When NaAlO2 in I-42d is calculated with DFT-HSE06, the volume is 12 Å³/atom. When ordered Ga0.5Al1.5AsBi in P3m1, #156 is calculated with DFT-HSE06, the volume is 27 Å³/atom. When LuSF in P4/nmm, #129 is calculated with DFT-HSE06, the volume is 15 Å³/atom. When LuSF (R-3m) is measured, the volume is 18.72 Å³/atom (diffraction). When Ag2Si in Immm, #71 is calculated with PET-OMAD-S (machine-learned potential), the volume is 16 Å³/atom. We ran LAK on inverse perovskite Sr3SnO and found that its volume is 28 Å³/atom. We ran rVV10 on TiCl3 in R-3 (at 3 GPa) and found that its volume is 21 Å³/atom. Experimentally, TiCl3 (R-3) at ambient pressure has a volume of 24.04 Å³/atom (diffraction). When Ba3SrZnCd in Amm2 is calculated with DFT-PBEsol, the volume is 41 Å³/atom. When NbNiGe in I4/mmm, #139 is calculated with LAK, the volume is 15 Å³/atom. When Co2NiAl3 in C2/m, #12 is calculated with r2SCAN+rVV10, the volume is 12 Å³/atom. We ran r2SCAN+D3(BJ) on In3C2 in R-3m, #166 and found that its volume is 16 Å³/atom. We ran DFT-r2SCAN on ordered ZnS0.4Se0.4Te0.2 in R3m, #160 (biaxial ε_∥ = +1.5%, (10-10) plane) and found that its volume is 23 Å³/atom. When LuIr in P63/mmc, #194 (-2.4% uniaxial strain parallel to [0001]) is calculated with AM05, the volume is 21 Å³/atom. Measurements on unstrained LuIr (Pm-3m) find a volume of 18.46 Å³/atom (diffraction). When CaCo2O6 in P-31m, #162 is calculated with PET-OMat-S (machine-learned potential), the volume is 12 Å³/atom. We ran PET-MAD-S 1.6 (machine-learned potential) on Au2InBi2Sb in P-4m2 and found that its volume is 27 Å³/atom. We ran DFT-r2SCAN on BeZn5SSe5 in Pm, #6 and found that its volume is 21 Å³/atom. When Li2SiS3 in Cmc21, #36 is calculated with DFT-r2SCAN, the volume is 20 Å³/atom. We ran DFT-HSE06 on Nb2PtAl3 in Cmmm, #65 (biaxial ε_∥ = -1%, (001) plane) and found that its volume is 16 Å³/atom. When TiV2C2 in R-3m, #166 is calculated with TPSS, the volume is 11 Å³/atom. We ran DFT-HSE06 on ordered MnAl0.5In0.5 in P4/mmm, #123 and found that its volume is 18 Å³/atom. We ran DFT-PBEsol on BaMg2SbBi in Cm and found that its volume is 32 Å³/atom. We ran vdW-DF-C09 on ordered Hf0.5Ti0.5SeTe in Pm, #6 (biaxial ε_∥ = +0.5%, (100) plane) and found that its volume is 25 Å³/atom. We ran CHGNet 0.3.0 (machine-learned potential) on CsNdS2 in P63/mmc, #194 (biaxial ε_∥ = +3%, (0001) plane) and found that its volume is 33 Å³/atom. When ordered MgSi0.75Ge0.25N2 in P1, #1 (+2.4% uniaxial strain parallel to [010]) is calculated with DFT-PBEsol, the volume is 11 Å³/atom. When AuCu2PSe4 in I-42m, #121 is calculated with DFT-r2SCAN, the volume is 22 Å³/atom.